Task: estimate the DD-RSH-CAM result for triclinic Sr4HfGe3O12 in No. 2 (at the lattice parameters of Ca4HfGe3O12).
Answer: calculated smallest direct gap 6.476 eV

Task: estimate the M06-SX result for trigonal Ga5AlP4As2 in No. 156 (under uniaxial strain of +2% in the [11-20] direction, other dimensions fixed).
Answer: calculated smallest direct gap 1.616 eV

Q: What does GLLB-SC give for hexagonal YSH in No. 194 (+2% isotropic strain within the (11-20) plane)?
A: The calculated smallest direct gap is 3.894 eV.

Q: What does GW (G0W0 from r²SCAN) give for cubic magnesium hexafluorogermanate in No. 225 (at the lattice parameters of MgTiF6)?
A: The calculated smallest direct gap is 10.70 eV.

Q: What does PBEsol give for monoclinic plumbous chloride in No. 11?
A: The calculated smallest direct gap is 3.590 eV.
When PbCl2 (orthorhombic, Pnma) is measured, the band gap is 4.86 eV (5 K, from n=1 and n=2 excitons, assumed hydrogenic, exciton series).

Q: What does HISS give for monoclinic Sc2In2AlN5 in No. 12?
A: The calculated smallest direct gap is 3.378 eV.

Task: estimate the PBEsol0 result for MgZn3Se2Te2 in P3m1.
Answer: calculated smallest direct gap 2.228 eV

Task: estimate the HSE06 result for tetragonal Mg4ZnO5 in No. 87.
Answer: calculated smallest direct gap 5.697 eV

Q: What does HSE06 give for orthorhombic Rb4AuBr3 in No. 65 (at the lattice parameters of Cs4AuBr3)?
A: The calculated smallest direct gap is 3.804 eV.

Task: estimate the HSE06 result for tetragonal hafnium(IV) oxide in No. 137 (ε_[001] = +4.5%, uniaxial).
Answer: calculated smallest direct gap 6.500 eV, energy relative to the unstrained cell 17.46 meV/atom and uniaxial stress, positive in tension 10.90 GPa
Experimentally, unstrained HfO2 (phase not stated) has a smallest direct gap of 5.9 eV.

Task: estimate the TASK result for orthorhombic BeZn4SeTe4 in No. 44 (+1.5% (100) biaxial strain, out-of-plane dimension fixed).
Answer: calculated smallest direct gap 2.589 eV

Task: estimate the HSE06 result for GaAl6P4As3 in R3m.
Answer: calculated smallest direct gap 2.473 eV

Q: What does TASK give for InGaPAs in Pmm2 (-3.6% uniaxial strain along [001])?
A: The calculated smallest direct gap is 1.427 eV.

Q: What does HSE06+D3(BJ) give for orthorhombic bromine(III) fluoride in No. 36?
A: The calculated smallest direct gap is 4.628 eV.

Q: What does HSE06 give for orthorhombic PdPtSe2 in No. 47 (at the lattice parameters of PdPtS2) (remark: doubtful)?
A: The calculated smallest direct gap is 1.260 eV.

Task: estimate the TASK result for rhombohedral AlBN2 in No. 160 (under an applied pressure of 6 GPa).
Answer: calculated smallest direct gap 5.066 eV

Task: estimate the HSE06 result for AlBP2 in P3m1.
Answer: calculated smallest direct gap 1.697 eV

Q: What does r2SCAN give for orthorhombic InGa3Al2As6 in No. 25 (at the lattice parameters of InGa3Al2P6)?
A: The calculated smallest direct gap is 1.345 eV.

Q: What does PBEsol give for monoclinic BeCd3Te3S in No. 8?
A: The calculated smallest direct gap is 1.003 eV.

Task: estimate the ωB97X result for orthorhombic HfTi3O8 in No. 21.
Answer: calculated smallest direct gap 8.786 eV

Task: estimate the HSE06 result for orthorhombic CsZnI3 in No. 36 (under an applied pressure of 6 GPa).
Answer: calculated smallest direct gap 3.658 eV

Task: estimate the GW (G0W0 from r²SCAN) result for orthorhombic Al2NP in No. 31 (+3% isotropic strain within the (001) plane).
Answer: calculated smallest direct gap 1.417 eV

Task: estimate the ωB97X result for magnesium metagermanate ilmenite (ε_[0001] = +0.5%, uniaxial).
Answer: calculated smallest direct gap 11.18 eV
When unstrained MgGeO3 (Pbca) is measured, the optical gap is 5.68 eV (polycrystal, 295 K, diffuse reflectance).

Task: estimate the DD-r²SCANH result for C2F6S in P21/m (at 4 GPa).
Answer: calculated smallest direct gap 9.677 eV